DFT results

Within GGA-PBEsol, In2SbBi [P-4m2] (remark: without LO-TO splitting) is found to have a highest phonon wavenumber at q = 0 (without LO–TO splitting) of 165 1/cm.
Within MACE-MPA-0 (machine-learned potential), TaNb2Rh3 [P4/mmm] is found to have a ΔHf of -0.44 eV per atom.
Within LDA (VWN), Y2N [R-3m] is found to have a density of electronic states g(E) within roughly 0.2 eV on either side of the Fermi level of 0.899 states/eV per atom and an average Fermi velocity of 2.724 10⁵ m/s.
LiZrRuSb [F-43m] was studied in PET-OMAD-S (machine-learned potential), where its G_VRH equals 62.36 GPa, its Hill-averaged Young's modulus equals 162.2 GPa, its elastic modulus C11 equals 189.7 GPa, its elastic modulus C12 equals 108.9 GPa, its elastic modulus C44 equals 83.40 GPa and its ν (Hill average) equals 0.301.
Within mBEEF, wurtzite magnesium telluride (4 GPa) is found to have a cell volume per atom of 30.9 Å³ per atom. Experimentally, MgTe (P63mc) at ambient pressure has a volume of 32.42 Å³/atom (diffraction).
Within r²SCAN, Cd2Zn5O7 [R3m] is found to have a mass density of 6.084 g cm⁻³, a ⟨dNN⟩ of 1.986 Å, an a of 3.292 Å, a unit-cell edge length c of 57.90 Å and an avg. NN distance at the Cd site (4 neighbors) of 2.161 Å.
HgZn2S3 [Cm] was studied in GAM, where its computed energy band gap equals 1.02 eV.
CdGa4P4Se [R3m] (+1% [0001] uniaxial strain) was studied in evGW@r2SCAN, where its computed energy band gap equals 2.35 eV.